Computed values

According to HSE06, VTaNb (Imma) (+1.5% shear strain between [100] and [001]) has a calculated electronic band gap of 0.0 eV. According to r²SCAN50, Cs2YbCl4 (I4/mmm) (+0.75% biaxial strain in the (001) plane) (remark: doubtful: the step to a band edge, which was taken from another method's bands, may not hold here) has a calculated electronic band gap of 6.9 eV. According to PBEsol0, orthorhombic BaSi2 (+0.8% biaxial strain in the (010) plane) has a calculated electronic band gap of 2.0 eV. Measurements on unstrained BaSi2 (Pnma) find a band gap of 1.3 eV. According to r²SCAN+rVV10, TlF (P4/nmm) (at 0.5 GPa) has a calculated electronic band gap of 3.0 eV. According to r²SCAN+SOC, W5Ti3 (I-4m2) has a calculated electronic band gap of 0.0 eV. According to DD-RSH-CAM, In2Te5(I) (Cc) has a calculated electronic band gap of 1.3 eV. According to TASK, Ga3PO7 (R3m) (on the lattice of Al3PO7) has a calculated electronic band gap of 6.5 eV. At the HSE03 level, GaAl3La6Ge2 (C2) shows a calculated electronic band gap of 0.0 eV. According to HSE06, BiAu3Te4 (C2/m) (on the lattice of Ag3BiTe4) has a calculated electronic band gap of 0.0 eV. At the PBEsol level, BiGa2Ir4Nb4Sb (I-4) shows a calculated electronic band gap of 0.3 eV. According to r2SCAN, In4GaAsBi4 (R3m) has a calculated electronic band gap of 0.0 eV. According to HSE06, InNi4Sb (C2/m) has a calculated electronic band gap of 0.0 eV. At the PBEsol level, In2Cu2SO3 (Cm) shows a calculated electronic band gap of 0.2 eV. At the PBEsol0 level, AlGa4N5 (R3m) shows a calculated electronic band gap of 4.2 eV. In the lab, Al0.2Ga0.8N (alloy, wurtzite, P63mc) shows a band gap of 3.88 eV (film, 295 K, optical transmission). According to DD-RSH-CAM, Zn4CdO5 (C2/m) (on the lattice of MgZn4O5) has a calculated electronic band gap of 3.8 eV. According to PBEsol, CdAgKS2 (P2/c) has a calculated electronic band gap of 1.9 eV. Experiment gives CdAgKS2 (alloy, P-3m1) a band gap of 1.92 eV (diffuse reflectance). According to LDA, C6Br4O6Ru2 (C2/m) (at 0.5 GPa) has a calculated electronic band gap of 2.0 eV. According to r2SCAN, BAl3N2P2 (P3m1) has a calculated electronic band gap of 0.0 eV. According to vdW-DF-cx, In4NAs2Sb (I-4) has a calculated electronic band gap of 0.0 eV. According to r²SCANh, Al2GaB2N5 (R3m) (-2.25% biaxial strain in the (0001) plane) has a calculated electronic band gap of 3.5 eV. According to HSE06, Zn2Zr7HfMg2 (I4mm) has a calculated electronic band gap of 0.0 eV. At the HISS+SOC level, HgTl2SiSe4 (I-42m) (at 2 GPa) shows a calculated electronic band gap of 1.2 eV. At the HSE06 level, LaZnSi (P63/mmc) shows a calculated electronic band gap of 0.0 eV. At the HSE06 level, WTa2GeSi5 (C2) shows a calculated electronic band gap of 0.0 eV.